* MnFeNiGa in F-43m: hybrid DFT (HSE06) (remark: doubtful; without LO-TO splitting) highest zone-center phonon 289 cm-1
* CdO in Fm-3m: PET-OMAD-S (machine-learned potential) (remark: without LO-TO splitting) highest zone-center phonon 264 cm-1 [measured: highest zone-centre phonon 262 cm⁻¹ (rocksalt, infrared measurements)]
* HfCoNiSi3 in R3m, at 4 GPa: PET-OMat-S (machine-learned potential) (remark: without LO-TO splitting) highest zone-center phonon 351 cm-1
* anatase TiO<sub>2</sub>, under uniaxial strain of +1.5% in the [100] direction, other dimensions fixed: DFT (r2SCAN) (remark: without LO-TO splitting) highest zone-center phonon 619 cm-1 [measured: unstrained TiO2 (anatase, I41/amd): highest zone-centre phonon 639 cm⁻¹ (powder, Raman)]
* GaAl<sub>2</sub>P<sub>2</sub>Sb in Imm2: DFT-LDA (remark: without LO-TO splitting) highest zone-center phonon 422 cm-1
* CsMg4Bi3 in P4/mmm: DFT (PBEsol) (remark: without LO-TO splitting) highest zone-center phonon 255 cm-1
* MgBi<sub>2</sub>Te<sub>4</sub> in R-3m, shear strain of +3.6% between the [0001] and [1-100] directions: HSE06+D3(BJ) (remark: without LO-TO splitting) highest zone-center phonon 243 cm-1
* PdAu<sub>3</sub> in I4/mmm: DFT (r2SCAN) (remark: without LO-TO splitting) highest zone-center phonon 165 cm-1
* Ru4Cu3NiP4 in P-43m, on the lattice of Ru4NiPd3P4: DFT (PBEsol) (remark: without LO-TO splitting) highest zone-center phonon 388 cm-1
* Ba2AlTaO6 in Fm-3m: DFT (PBEsol) (remark: without LO-TO splitting) highest zone-center phonon 780 cm-1
* CsRbH2Te2 in Pm: DFT (PBEsol) (remark: without LO-TO splitting) highest zone-center phonon 2000 cm-1
* orthorhombic Ba<sub>2</sub>In<sub>2</sub>O<sub>5</sub>, +1.2% uniaxial deformation along [100]: DFT (r2SCAN) (remark: without LO-TO splitting) highest zone-center phonon 651 cm-1
* RbK2Br3 in P-3m1: DFT (PBEsol) (remark: without LO-TO splitting) highest zone-center phonon 144 cm-1
* HfAlSi in P3<sub>2</sub>12: PET-OMat-S (machine-learned potential) (remark: without LO-TO splitting) highest zone-center phonon 318 cm-1
* HfRhPdSn in F-43m, on the lattice of HfRhNiSn: DFT (r2SCAN) (remark: without LO-TO splitting) highest zone-center phonon 180 cm-1
* CdNbCu<sub>4</sub> in F-43m: PET-OMat-S (machine-learned potential) (remark: without LO-TO splitting) highest zone-center phonon 322 cm-1
* Pb<sub>2</sub>CdS<sub>3</sub> in Immm: MACE-MPA-0 (machine-learned potential) (remark: without LO-TO splitting) highest zone-center phonon 217 cm-1
* Al<sub>2</sub>NP in R3m: hybrid DFT (HSE06) (remark: without LO-TO splitting) highest zone-center phonon 748 cm-1
* Hg<sub>2</sub>Pd<sub>3</sub> in C2/m: hybrid DFT (HSE06) (remark: without LO-TO splitting) highest zone-center phonon 165 cm-1
* In<sub>2</sub>Al<sub>5</sub>N<sub>4</sub>As<sub>3</sub> in Cm: DFT (r2SCAN) (remark: without LO-TO splitting) highest zone-center phonon 704 cm-1
* WSeCl<sub>4</sub> in P-1: PET-OMAD-S+D3(BJ) (machine-learned potential) (remark: without LO-TO splitting) highest zone-center phonon 388 cm-1
* monoclinic ZnWO<sub>4</sub>: DFT (PBEsol) (remark: without LO-TO splitting) highest zone-center phonon 880 cm-1 [measured: highest zone-centre phonon 906.9 cm⁻¹ (wolframite, highest Raman-active mode (Ag); infrared modes not listed, Raman spectroscopy)]
* Cr3Si-type V<sub>3</sub>Pt, +0.8% biaxial strain parallel to (001): DFT (PBEsol) (remark: without LO-TO splitting) highest zone-center phonon 289 cm-1
* GaAlN2 in P4/nmm, at 2 GPa: DFT (r2SCAN) (remark: without LO-TO splitting) highest zone-center phonon 758 cm-1
* YZrBi in P4/nmm: DFT (r2SCAN) (remark: without LO-TO splitting) highest zone-center phonon 222 cm-1
* RbK2ReO4 in I-4, +1.6% biaxial strain in the (001) plane, other dimensions held: SevenNet-0 (machine-learned potential) (remark: without LO-TO splitting) highest zone-center phonon 745 cm-1
* 1T-PdSe<sub>2</sub>, under an applied pressure of 2 GPa: optPBE-vdW (remark: without LO-TO splitting) highest zone-center phonon 216 cm-1 [measured: PdSe2 (orthorhombic puckered pentagonal layered, Pbca) at ambient pressure: highest zone-centre phonon 271.5 cm⁻¹ (300 K, Raman)]
* L12 TaIr<sub>3</sub> in Pm-3m, under an applied pressure of 6 GPa: DFT (PBEsol) (remark: without LO-TO splitting) highest zone-center phonon 187 cm-1
* CaHe<sub>2</sub>TiF<sub>6</sub> in Fm-3m: DFT-LDA (remark: without LO-TO splitting) highest zone-center phonon 670 cm-1
* Mg5Se2Te3 in I-4m2, +1.6% uniaxial strain along [001]: DFT (PBEsol) (remark: without LO-TO splitting) highest zone-center phonon 299 cm-1
* Pb<sub>2</sub>SnS<sub>2</sub>Te in P-3m1, under an applied pressure of 2 GPa: DFT (PBEsol) (remark: without LO-TO splitting) highest zone-center phonon 225 cm-1
* ZrP<sub>2</sub>O<sub>6</sub>F<sub>2</sub> in P-3m1, +2% biaxial strain parallel to (0001): r2SCAN+D3(BJ) (remark: without LO-TO splitting) highest zone-center phonon 1129 cm-1